formula  symmetry  system  theory  atomic volume [Å³ per atom]  experimental value
silicon disulfide  #33  no spin  r2SCAN+rVV10  21.5  SiS2 (I-42d): volume = 21.34 Å³/atom (diffraction)
niobium monoselenide  #12  -  r2SCAN+rVV10  19.2  -
CrAgAl$_2$  #123  -  r2SCAN meta-GGA  14.9  -
Ni$_3$Cr$_4$NbO$_{12}$  #146  -  r2SCAN+U  10.0  -
Fe2PdS4  Pmn21  -  r2SCAN+rVV10  13.7  -
V$_2$OTe$_2$  #139  -  r2SCAN+rVV10  21.4  -
ZrTiO2  P-6  -  r2SCAN meta-GGA  11.7  -
CaLaNiN$_2$  #107  -  DFT (PBEsol)  15.9  -
ruthenium arsenide  #62  -  r2SCAN+rVV10  15.1  -
SrMn2GaGe  I4mm  -  r2SCAN meta-GGA  20.6  -
ScHfNSe$_2$  #166  no spin  r2SCAN+rVV10  19.0  -
AgRuO(PO$_4$)  #19  -  HSE06+D3  11.5  -